First-principles data

Crystal	Symmetry	System	lab value	Functional	Result
omeiite (OsAs2)	Pnnm	-	a = 5.406, b = 6.175, c = 2.994 Å (298 K, diffraction, on the paper's own axes)	DFT (r2SCAN)	cell parameter a 5.422 angstrom; lattice parameter b 6.208 angstrom; cell length c 3.040 angstrom
LaYO3 (lanthanum yttriate)	P2_1/m	-	-	DFT (LDA)	cell parameter a 5.778 angstrom; lattice parameter b 3.735 angstrom; cell length c 6.575 angstrom
ordered NbAs0.25P0.75	Cm	Si_P center (site 2 of 3), under +1% of biaxial strain in the (001) plane ({101} on the underlying tetragonal axes), 1 in 9	-	DFT (LDA)	cell parameter a 11.90 angstrom; lattice parameter b 3.350 angstrom; cell length c 6.672 angstrom; mean dopant–neighbour distance over the 6 closest atoms 2.557 angstrom; volumetric strain based on volume per atom 0.420 %
SiGe	P3m1	Al substituting for Si (site 2 of 6), 1 in 18	-	DFT-PBEsol	cell parameter a 3.941 angstrom; cell length c 19.26 angstrom; mean dopant–neighbour distance over the 4 closest atoms 2.449 angstrom; volumetric strain based on volume per atom 0.696 %
InGaAsBi	Pmm2	-	-	DFT-PBE	cell parameter a 4.404 angstrom; lattice parameter b 4.479 angstrom; cell length c 6.381 angstrom
rhombohedral graphite (carbon)	R-3m	Si_C center, 1 in 32	-	rev-vdW-DF2	cell parameter a 2.500 angstrom; cell length c 10.18 angstrom; mean dopant–neighbour distance over the 3 closest atoms 1.709 angstrom; volumetric strain based on volume per atom 5.566 %
Al2Mo3Ti3C4	P3m1	-	-	DFT-PBE	cell parameter a 3.048 angstrom; cell length c 18.70 angstrom
Si6GeCSn4	Pm	Al_Si center (site 2 of 6), 16.7% Al	-	DFT (r2SCAN)	cell parameter a 5.792 angstrom; lattice parameter b 3.595 angstrom; cell length c 12.81 angstrom; mean dopant–neighbour distance over the 4 closest atoms 2.483 angstrom; volumetric strain based on volume per atom -0.174 %
cubic K2SiF6	Fm-3m	-	a = 8.184 Å (hieratite, X-ray powder diffraction), density 2.67 g/cm³ (cubic, 290 K)	DFT (r2SCAN)	cell parameter a 8.036 angstrom; density 2.819 g/cm^3; mean nearest-neighbor separation 1.954 angstrom; minimum interatomic distance 1.696 angstrom
KO3Br	R3m	-	a = 6.011, c = 8.152 Å, density 3270 kg/m³ (291 K)	DFT-PBE	cell parameter a 6.049 angstrom; cell length c 8.788 angstrom; density 2.988 g/cm^3; mean nearest-neighbor separation 1.930 angstrom; minimum interatomic distance 1.691 angstrom
SnPbSr6O2	P4/mmm	-	-	DFT (LDA)	cell parameter a 5.045 angstrom; cell length c 10.08 angstrom; density 5.717 g/cm^3; mean nearest-neighbor separation 2.729 angstrom; average distance d_avg from Sr to the 2 nearest atoms 2.522 angstrom
InP (indium(III) phosphide)	I-4m2	Zn_In center, under +2% of biaxial strain in the (001) plane, 1 in 16	-	DFT-PBEsol	cell parameter a 4.233 angstrom; cell length c 5.676 angstrom; mean dopant–neighbour distance over the 4 closest atoms 2.397 angstrom; volumetric strain based on volume per atom -1.313 %
MgSiN2	R3m	C substituting for N (4-fold site), 25% C	-	DFT-PBEsol	cell parameter a 3.051 angstrom; cell length c 16.51 angstrom; average distance from the dopant site to its nearest neighbor 1.762 angstrom; volumetric strain based on volume per atom 2.256 %
ordered Ga0.5Al1.5O3	R3	Cl_O center (site 1 of 2), 1 in 24	-	DFT-PBEsol	cell parameter a 4.927 angstrom; cell length c 13.33 angstrom; mean dopant–neighbour distance over the 4 closest atoms 2.272 angstrom; volumetric strain based on volume per atom 4.916 %
Ge5Si	I-4m2	As_Si center, 1 in 5	-	DFT-PBE	cell parameter a 4.062 angstrom; cell length c 17.26 angstrom; mean dopant–neighbour distance over the 4 closest atoms 2.553 angstrom; volumetric strain based on volume per atom 1.941 %
ordered Sn0.2Ge0.2Si0.6	R3m	-	-	DFT (r2SCAN)	cell parameter a 4.039 angstrom; cell length c 49.63 angstrom
B2 cobalt monoaluminide	-	Ni_Co center, 12.5% Ni	-	DFT-PBEsol	cell parameter a 2.828 angstrom; mean dopant–neighbour distance over the 8 closest atoms 2.457 angstrom; volumetric strain based on volume per atom 0.612 %
ordered Mg0.125Zn0.875O	P3m1	-	-	DFT-PBEsol	cell parameter a 3.238 angstrom; cell length c 20.78 angstrom
Bi2YO4Cl	P4/mmm	Br_Cl center, 1 in 4	-	DFT (r2SCAN)	cell parameter a 3.869 angstrom; cell length c 9.044 angstrom; mean dopant–neighbour distance over the 20 closest atoms 3.613 angstrom; volumetric strain based on volume per atom 1.086 %
In2NP	P3m1	-	-	DFT-PBE	cell parameter a 3.879 angstrom; cell length c 6.444 angstrom; density 5.432 g/cm^3; mean nearest-neighbor separation 2.296 angstrom; minimum interatomic distance 2.192 angstrom
Pb2SSe	P4/mmm	-	-	DFT-PBEsol	cell parameter a 4.249 angstrom; cell length c 6.004 angstrom; density 8.050 g/cm^3; mean nearest-neighbor separation 3.002 angstrom; minimum interatomic distance 3.002 angstrom
InSc2N3	I4/mmm	O_N center (next to 4 In and 2 Sc), 1 in 15	-	DFT-PBE	cell parameter a 3.244 angstrom; cell length c 13.70 angstrom; mean dopant–neighbour distance over the 6 closest atoms 2.351 angstrom; volumetric strain based on volume per atom 0.002 %
AlGaO3	R32	-	-	DFT-PBEsol	cell parameter a 4.894 angstrom; cell length c 13.23 angstrom; density 5.254 g/cm^3; mean nearest-neighbor separation 1.897 angstrom; average distance d_avg from Ga to the 6 nearest atoms 1.999 angstrom
1T'-molybdenum(IV) telluride	-	-	a = 6.339, b = 3.466, c = 13.844 Å (1T' monoclinic, X-ray diffraction, on the paper's own axes), density 7.67 g/cm³ (β, monoclinic)	PBE+D3(BJ)	cell parameter a 6.337 angstrom; lattice parameter b 3.469 angstrom; cell length c 13.27 angstrom; density 8.019 g/cm^3; mean nearest-neighbor separation 2.729 angstrom; lattice parameter β (conventional cell) 94.06 °